When the (100) surface plane of ordered Cd0.5Hg0.5S (P-4m2) (10.4 Å film) is calculated with HSE06 hybrid DFT, the theoretical smallest direct gap is 1.799 eV.

When a sheet of SiP (R3m) (4 layers) is calculated with HSE06+D3, the theoretical smallest direct gap is 2.582 eV. Experimentally, bulk SiP (Cmc21) has a band gap of 1.71 eV.

We ran HSE06+D3(BJ) on a sheet of Ga6S2SeTe3 (Cm) (2 layers) and found that its theoretical smallest direct gap is 2.249 eV.

When the (100) surface plane of Ba2CdP2 (Cmc2_1) (4.4 Å film) is calculated with HSE06 hybrid DFT, the theoretical smallest direct gap is 1.520 eV.

When B2NP (P-4m2) is calculated with HISS, the theoretical smallest direct gap is 2.692 eV.

We ran HLE17 on LuAgTe2 (P-3m1) and found that its theoretical smallest direct gap is 2.438 eV.

When aluminum monoxycarbide (Al2CO) (I-42d) is calculated with HSEsol, the theoretical smallest direct gap is 3.208 eV and the directional harmonic mean hole mass ⟨1/mh*⟩⁻¹ is 1.205 m_e.

We ran DFT (PBEsol) on the (010) surface plane of Al3As4Ga2Sb (Imm2) (8.2 Å film) and found that its theoretical smallest direct gap is 0.925 eV.

When Ag2GaInSe2Te2 (C2) is calculated with HSE06 hybrid DFT, the theoretical smallest direct gap is 1.132 eV.

When a (111) film of Fr2I6Pt (about 13 Å thick (on the ordered crystal's own axes)) is calculated with HSE06 hybrid DFT, the theoretical smallest direct gap is 1.595 eV.

When the (010) surface plane of AgAuCa4N2 (Amm2) (7.0 Å film) is calculated with HISS, the theoretical smallest direct gap is 0.259 eV.

When a (001) film of gallium dibromide (GaBr2) (about 10 Å thick, with I for the outermost Br) is calculated with HSEsol, the theoretical smallest direct gap is 3.646 eV.

We ran DFT (PBEsol) on the (010) surface of Cd4HgS5 (Imm2) (10.3 Å film) and found that its theoretical smallest direct gap is 1.132 eV.

We ran HSEsol on NbReS4 (P-1) (remark: doubtful) and found that its theoretical smallest direct gap is 0.350 eV. Experimentally, NbReS4 (alloy, P-6m2) has an optical gap of 1.03 eV (1 layer, FTIR absorption onset).

When Ga3TeSeS (Cm) is calculated with HSE06+D3, the theoretical smallest direct gap is 1.802 eV.

When a sheet of ordered Sb2Se0.5Te2.5 (P2/m) (2 layers) is calculated with HSE06+D3(BJ), the theoretical smallest direct gap is 0.721 eV.

When the (001) surface plane of wolframite-type gallium niobate (12.4 Å film) is calculated with HSE06 hybrid DFT, the theoretical smallest direct gap is 4.297 eV.

When the (110) surface plane of AsRhS (P2_13) (4.1 Å film) is calculated with HSEsol, the theoretical smallest direct gap is 0.629 eV.

When the (100) surface of RbNa2Bi (Pmmn) (10.9 Å film) is calculated with HISS, the theoretical smallest direct gap is 0.823 eV.

When the (010) surface of BiSeI (Pnma) (4.2 Å film) is calculated with HSE06@PBE, the theoretical smallest direct gap is 2.858 eV. In the lab, BiSeI (Pnma) shows a smallest direct gap of 1.39 eV (film, room-temperature photoluminescence peak).

We ran HSE06 hybrid DFT on the (11-20) surface of BaCuSb (P63/mmc) (9.1 Å film) and found that its theoretical smallest direct gap is 1.292 eV.

When BaSr3S4 (P4/mmm) is calculated with HISS, the theoretical smallest direct gap is 3.693 eV and the directional harmonic mean hole mass ⟨1/mh*⟩⁻¹ is 0.556 m_e.

We ran HISS+SOC on the (010) surface plane of AgNbRb2S4 (Fddd) (6.8 Å film) and found that its theoretical smallest direct gap is 3.517 eV.

We ran HSE06 hybrid DFT on the (100) surface plane of ordered Mg0.5Zn0.5O (Pna2_1) (5.7 Å film) and found that its theoretical smallest direct gap is 3.845 eV. In experiments on Mg0.5Zn0.5O (alloy, P63mc), the band gap is 4.5 eV (film).

When a sheet of S5Se5Sn3Zr2 (Cm) (2 layers) is calculated with HSE06+D3(BJ), the theoretical smallest direct gap is 1.343 eV.

We ran vdW-DF3-opt1 on the (101) surface plane of hafnium germanate (HfGeO4) (I4_1/a) (8.8 Å film) and found that its theoretical smallest direct gap is 3.303 eV.

When a sheet of PtSe6Sn2 (R-3) (2 layers) is calculated with r²SCAN+rVV10 (remark: doubtful: two programs disagree under rev-vdW-DF2), the theoretical smallest direct gap is 1.505 eV.

We ran DFT-LDA on Mg2S2SeZn (Cmc2_1) and found that its theoretical smallest direct gap is 2.451 eV.

We ran DFT-LDA on a sheet of germanium monosulfide (GeS) (P3m1) (2 layers) and found that its theoretical smallest direct gap is 1.988 eV. Experimentally, bulk GeS (Pnma) has a smallest direct gap of 1.7 eV (single crystal, 20 K, photoreflectance).

When a (001) film of Pb2O3 (about 9 Å thick, with Ge for the outermost Pb) is calculated with HSE06 hybrid DFT, the theoretical smallest direct gap is 0.655 eV.

We ran HSE06 hybrid DFT on the (001) surface plane of InIrO4 (P2/c) (5.3 Å film) (remark: doubtful) and found that its theoretical smallest direct gap is 1.141 eV.

We ran r2SCAN meta-GGA on the (001) surface of MgZnSi2O6 (C2/c) (5.0 Å film) and found that its theoretical smallest direct gap is 3.597 eV.